First-principles data

Ag2NiSn [P4/nmm]
functional: r²SCAN
average DOS within approximately ±0.2 eV of the Fermi level: 0.425 states/eV per atom
modulus of rigidity (Hill average): 27.49 GPa
polycrystalline Young's modulus (Hill): 75.91 GPa
elastic tensor component C11: 152.8 GPa
elastic tensor component C12: 74.25 GPa
elastic tensor component C13: 98.53 GPa

HfWVTe6 [P3m1]
functional: LDA
remark: doubtful: it includes the strain energy of another functional's geometry
formation enthalpy: -0.29 eV atom⁻¹

Zr2PdCu3Al2 [P3m1]
functional: PBEsol
formation enthalpy: -0.49 eV atom⁻¹

CdSnP2 [Amm2]
functional: SevenNet-0 (machine-learned potential)
modulus of rigidity (Hill average): 12.82 GPa
polycrystalline Young's modulus (Hill): 35.38 GPa
ω_max(Γ) of the simulation cell: 317.4 cm⁻¹
ΔE relative to the I-42d configuration: 45.92 meV per atom
polycrystalline Poisson's ratio ν (Hill average): 0.380
longitudinal acoustic velocity (polycrystalline average): 3.796 km/s

CaLaFe4Ge4 [P4/mmm]
functional: AM05
remark: doubtful: it includes the strain energy of another functional's geometry
formation enthalpy: -0.35 eV atom⁻¹

downeyite (SeO2)
functional: rev-vdW-DF2
theoretical E_g (direct): 3.622 eV

Ag3Al5 [Pmmm]
functional: HSE06
theoretical bandgap energy: 0.00 eV

Cu4ZnSn [P-1]
functional: r²SCAN
theoretical bandgap energy: 0.00 eV

niccolite (NiAs), (0001) biaxial strain, ε = +0.75%
functional: CHGNet 0.3.0 (machine-learned potential)
remark: without LO-TO splitting
highest-frequency Γ mode without LO–TO splitting: 199 cm⁻¹

TaNbPd4 [Cmmm], +1% biaxial strain in the (001) plane
functional: r²SCAN
longest Nb bond length in the first coordination shell: 2.872 Å
relative change in the (001) interplanar spacing: -0.704 %

V6C3O [R3]
functional: SCAN
theoretical bandgap energy: 0.00 eV

HfNiSi3 [Cmmm]
functional: PBEsol
bulk modulus K: 162 GPa

Co3Rh2PtNi2 [Cm]
functional: PET-OMat-S (machine-learned potential)
formation enthalpy: 0.02 eV atom⁻¹

HfTiVS6 [P312]
functional: rev-vdW-DF2
volume: 19.2 Å³/atom

FeCo2Al4 [I4/mmm]
functional: r²SCAN
remark: doubtful
unit-cell edge length a: 5.638 Å
c-axis lattice parameter: 5.727 Å
mass density: 5.138 g/cm3
average nearest-neighbor distance: 2.454 Å

Cu2NiSiSe4 [Pmn21]
functional: PBEsol+DMFT
highest long-lived on-site d-electron moment in the paramagnetic (PM) phase: 0.596 Bohr magnetons
maximum equal-time d-shell moment: 1.045 Bohr magnetons
ratio of the quasiparticle effective mass to the band mass: 1.709

Cd3Be2STe4 [Cm]
functional: OFR2
remark: doubtful
directionally averaged hole effective mass (harmonic mean): 0.308 m0

2H-Si, (11-20) biaxial strain, ε = -2.4%
functional: HSE06
theoretical bandgap energy: 0.40 eV
measured: unstrained Si (4-layer polytype, P63/mmc): band gap = 1.2 eV (optical transmission)

cotunnite-type SnCl2, P21/c starting geometry
functional: rev-vdW-DF2
formation enthalpy: -1.19 eV atom⁻¹
measured: formation enthalpy = -325 kJ/mol (298 K)

Ni2Fe2Co2Pd [Cm], ordering with R3m symmetry, 25% of pairs unlike
functional: HSE06
remark: doubtful: it includes the strain energy of another functional's geometry
energy difference ΔE with respect to the Pm arrangement having 46% dissimilar-atom pairs: 15.97 meV per atom

ScTa3O9 [Pnma]
functional: MACE-MPA-0+D3(BJ) (machine-learned potential)
bulk modulus K: 92 GPa

Cr2Ga2S5 [P63/mmc]
functional: r²SCAN+rVV10
formation enthalpy: -0.88 eV atom⁻¹

ordered Hf3Sn0.5Si0.5 [Pm-3]
functional: r²SCAN
mass density: 12.32 g/cm3
average nearest-neighbor distance: 2.793 Å
unit-cell edge length a: 5.474 Å
average distance from the Sn site to its 12 nearest neighbors: 3.068 Å

Ni3Pt4Cu [P4/mmm]
functional: PBEsol
volume: 12.9 Å³/atom

W7Ge [I4/mmm]
functional: PET-OMat-S (machine-learned potential)
modulus of rigidity (Hill average): 95.37 GPa
polycrystalline Young's modulus (Hill): 255.9 GPa
elastic tensor component C11: 412.1 GPa
elastic tensor component C12: 178.2 GPa
elastic tensor component C13: 217.0 GPa
elastic tensor component C33: 377.1 GPa

Sc4Pt2PdLi [R-3m], at the lattice parameters of Sc4Pt2PdCu
functional: r²SCAN
average DOS within approximately ±0.2 eV of the Fermi level: 0.704 states/eV per atom

ordered K0.5Na0.5SrCl3 [R3], +1.5% [11-20] uniaxial strain
functional: HSE06
average electron effective mass: 0.44 m0

Ti6RuPd [Pm-3]
functional: MACE-MPA-0 (machine-learned potential)
formation enthalpy: -0.33 eV atom⁻¹

ordered Ga0.8Al0.2P0.4As0.6 [Imm2], (010) biaxial strain, ε = -1.2%
functional: PBEsol
theoretical E_g (direct): 1.035 eV

MoInO4 [Cmmm]
functional: BEEF-vdW
formation enthalpy: -1.76 eV atom⁻¹

Ce2HfO6 [P-3m1], -1% [0001] uniaxial strain
functional: SevenNet-0+D3(BJ) (machine-learned potential)
strain energy: 0.666 meV per atom
tension-positive uniaxial stress: -1.722 GPa

ordered Sn0.125Ge0.125Si0.75 [I-4], (100) biaxial strain, ε = +1.2%
functional: HSE06
volume: 22.2 Å³/atom